Computed values

formula & symmetry & system & functional & remark & ionization potential [eV] & measured \\
\hline
Ga2SSe & P-3m1, trigonal & freestanding sheet, 2L & PBE+D3(BJ) & - & 5.60 & - \\
Ge2SeSn2Te3 & Pm, monoclinic & freestanding sheet, 2L & rev-vdW-DF2 & doubtful & 3.92 & - \\
Sn2SSe & Pmc21 & sheet, 4 layers & rev-vdW-DF2 & doubtful & 4.65 & - \\
corundum-type In2O3 & R-3c & (0001) surface, 4.9 Å film & PBE+D3(BJ) & - & 5.68 & In2O3 (Ia-3): ionisation energy = 8.15 eV \\
2H-S2W & - & freestanding sheet, 3L & r2SCAN+rVV10 & - & 5.40 & S2W (R3m): ionisation energy = 5.74 eV (film, 1 layer) \\
BiSbSe3 & Pnma & (100) surface, 17.4 Å film & WC & - & 5.27 & - \\
BiSbSeTe2 & R3m, rhombohedral & freestanding sheet, 2L & PBEsol+D3(BJ) & doubtful & 4.87 & - \\
GeO4Si(0 1 0) slab & Cmmm, orthorhombic & t_film = 9.3 Å & vdW-DF-cx & - & 7.56 & - \\
low cristobalite (O2Si) & - & (0 0 1) surface, t_film = 15.5 Å & HSE06@PBE & - & 9.28 & O2Si (amorphous): ionisation energy = 9.4 eV \\
ZrO2 & - & (010) film, about 8 Å thick, with Hf for the outermost Zr & TPSS & - & 3.80 & - \\
InSbTe3 & R3m, rhombohedral & freestanding sheet, thickness 1 layer & r2SCAN+rVV10 & doubtful & 4.96 & - \\
MgO3Si(1 0 0) slab & C2/m, monoclinic & t_film = 6.3 Å & PBE+D4 & - & 7.71 & - \\
In2PSb(11-20) slab & P3m1, trigonal & t_film = 6.7 Å & PBE & - & 5.02 & - \\
N4Si3 & - & (0001) thin film, roughly 7 angstroms thick & revPBE+D3(BJ) & - & 5.50 & - \\
Br2CdCl2Zn & Cm, monoclinic & freestanding sheet, thickness 1 layer & PBE+D3(BJ) & - & 7.22 & - \\
GaInO3 & R-3 & (0001) surface, 14.1 Å film & PBE & - & 6.26 & - \\